First-principles data

[SCAN] MoWAl2 (Fm-3m): calculated electronic band gap = 0.00 eV
[DFT-r2SCAN] Al4ScLuS8 (C2/m): Debye temperature from elastic constants = 370.1 K
[DFT-r2SCAN] HfSc2PbO6 (R3): formation energy per atom = -3.24 eV/atom
[DFT-r2SCAN] Al4GaSb5 (I-4m2): lowest q = 0 optical phonon frequency ν_opt (minus sign if imaginary) = 50.92 1/cm
[DFT-PBEsol] InPtZrLi (F-43m): elastic constant C44 = 99.62 GPa, Poisson's ratio (Voigt–Reuss–Hill average) = 0.278, vL (polycrystal) = 4.760 km s⁻¹, aggregate shear-wave velocity VS = 2.640 km s⁻¹, Debye temperature from elastic constants = 341.2 K
[r²SCAN+rVV10] CdCaOSe (P63mc): electron effective mass = 0.23 mₑ
[DFT-HSE06] BN (F-43m), +3.6% uniaxial strain along [111], other dimensions held: calculated smallest direct gap = 9.383 eV; vs experiment: BN (hexagonal (layered), P63/mmc): smallest direct gap = 6.42 eV (film, 300 K, photocurrent excitation spectroscopy)
[r²SCAN+SOC] Pt2Ni (I4/mmm): net magnetic moment μ = 0.55 μ_B/atom
[DFT-PBEsol] Zn4Mg3O7 (R3m), +3% (0001) biaxial strain, out-of-plane dimension fixed: strain energy = 19.81 meV per atom, average of the two in-plane principal stresses (tension taken as positive) = 8.419 GPa
[DFT-r2SCAN] PtIr2Cr3Zr6 (Cmmm): calculated electronic band gap = 0.00 eV
[r²SCAN+rVV10] AlInScN3 (P3m1), +2% (0001) biaxial strain, out-of-plane dimension fixed: calculated smallest direct gap = 2.703 eV
[DFT-r2SCAN] SnZnS2 (C2/m): V/N = 20.7 Å³/atom
[r²SCAN+D3(BJ)-ATM] Rh2PdZn3 (P4/mmm): density of states within about 0.2 eV of the Fermi energy = 0.362 states/eV per atom
[DFT-r2SCAN] ZnTe (P6422), ε_[0001] = +0.75%, uniaxial (remark: without LO-TO splitting): highest Γ-point phonon frequency = 188 1/cm; vs experiment: unstrained ZnTe (zinc blende, F-43m): highest zone-centre phonon = 177 cm⁻¹ (single crystal, 300 K, off-resonance Raman)
[r²SCANh] Cd4CsP2As (P4/mmm), same cell size and shape as CsMg4P2As: calculated smallest direct gap = 1.335 eV
[r²SCAN+SOC] GeSi3C3Sn (Cm): formation energy per atom = 0.26 eV/atom